Compound; Space group; System; measured; Functional; Remark; Result
tetragonal lithium metaborate (LiBO2); I-42d; -; LiBO2 (P21/c): formation enthalpy -243.4 kcal/mol (298 K, solution calorimetry); HSE06; -; formation enthalpy -2.5 eV atom⁻¹
hexagonal Zn-Al compound ZnAl; P-6m2; wavelength: 633, thickness: 10; -; PBEsol, from the optical spectrum; -; free-carrier plasma energy 9.86 eV
rhombohedral rubidium terbium fluoride Rb3TbF6; R3; -; -; HSE06; 4f levels left out; computed minimum vertical gap between the valence and conduction bands 8.27 eV
cubic Mg-Pt-Al compound MgPtAl; F-43m; -; -; r2SCAN; -; volume per atom 18 Å³ per atom
ThV2Al20; Fd-3m; -; -; r2SCAN; -; volume per atom 16 Å³ per atom
KAcHf2O6; Pmn21; -; -; PBEsol; -; volume per atom 14 Å³ per atom
TlLaMo2O8; I-4; -; -; r2SCAN; -; "ω_max(Γ) without LO-TO splitting 896 cm⁻¹; frequency of the most intense Raman mode in the 120–400 cm⁻¹ range 315 cm⁻¹; differential Raman cross-section per unit volume of the most intense peak between 120 and 400 cm⁻¹ 358.1 10⁻⁹ per cm and steradian; total Raman dS/dΩ (non-LO modes, 120–400 cm⁻¹) 1350.7 10⁻⁹ per cm and steradian; area of the dominant Raman band in the 120–400 cm⁻¹ window normalised to the whole-spectrum area 12 %"
tetragonal niobium boride Nb3B2; P4/mbm; -; -; r2SCAN; -; magnetic moment per atom 0.0 μB/atom
orthorhombic P2Rb2S6; Immm; -; -; the Bethe-Salpeter equation (on r²SCAN's bands); -; "Bethe-Salpeter binding energy Eb of the first singlet exciton 0.841 eV; splitting between the lowest singlet and the lowest bright exciton 715 meV; first bright exciton's total oscillator strength 0.28 per nm³; oscillator strength f of the lowest-energy bright exciton, maximized over light polarization 0.8 per nm³; singlet–triplet energy gap ΔEST 177.3 meV"
Ti6PdAl; Pm-3; -; -; r²SCAN+rVV10; -; "density ρ 5.37 g/cc; ΔE vs. competing phases 35 meV atom⁻¹; cohesive energy of the solid 4.99 eV atom⁻¹; density of states at the Fermi level 0.95 per eV per atom"
L12 InPt3; -; -; volume 15.86 Å³/atom (diffraction); r2SCAN; -; volume per atom 16 Å³ per atom
CuBe2GaS4; I-42m; -; -; r2SCAN; -; static dielectric constant κ 8
CSiTi2 MAX phase; -; -; -; r2SCAN; -; "density ρ 4.38 g/cc; ΔE vs. competing phases 34 meV atom⁻¹; cohesive energy of the solid 6.27 eV atom⁻¹; density of states at the Fermi level 0.40 per eV per atom"
cubic thorium aluminum carbide Th3AlC; Pm-3m; -; -; r2SCAN; -; "density ρ 9.48 g/cc; ΔE vs. competing phases 56 meV atom⁻¹; cohesive energy of the solid 6.08 eV atom⁻¹; density of states at the Fermi level 0.77 per eV per atom"
tetragonal Sr-Hg compound Sr2Hg; I4/mmm; -; -; r2SCAN; -; room-temperature resistivity 21 uOhm cm
rhombohedral La-Th compound La3Th2; R-3m; -; -; PBEsol with the coupling to phonons; -; electronic specific heat coefficient γ 46.48 mJ/(mol K²)
monoclinic F6NS2Sb; C2/m; -; -; the Bethe-Salpeter equation (on r²SCAN's bands); -; "singlet–triplet energy gap ΔEST 916.2 meV; Bethe-Salpeter binding energy Eb of the first singlet exciton 3.567 eV; splitting between the lowest singlet and the lowest bright exciton 2718 meV"
rhombohedral zinc chromium fluoride ZnCrF6; R-3; -; -; PBEsol; -; volume per atom 12 Å³ per atom
Cs4MoO5; I4; -; -; r2SCAN; -; formation enthalpy -2.0 eV atom⁻¹
ThNiSi; P63/mmc; -; -; r2SCAN; -; magnetic moment per atom 0.0 μB/atom
ThIn; Cmcm; -; -; r2SCAN; -; "density ρ 9.49 g/cc; ΔE vs. competing phases 24 meV atom⁻¹; cohesive energy of the solid 4.56 eV atom⁻¹; density of states at the Fermi level 0.84 per eV per atom"
LiCuZrI6; P3; -; -; r²SCAN+D4; -; "smallest separation ΔE_min to the next band for near-edge hole states 0.00 eV; smallest principal effective mass of holes 0.90 mₑ; splitting between the top two valence bands at the VBM 0.02 eV; mean valence-band hole mass parallel to the layers 0.90 mₑ"
Pt2Cd2In; P4/mbm; -; -; r2SCAN; -; formation enthalpy -0.4 eV atom⁻¹
tetragonal silver indium ditelluride (AgInTe2); P-4m2; -; AgInTe2 (I-42d): formation enthalpy -123 kJ/mol, or -0.3187 eV/atom; HSE06; -; formation enthalpy -0.4 eV atom⁻¹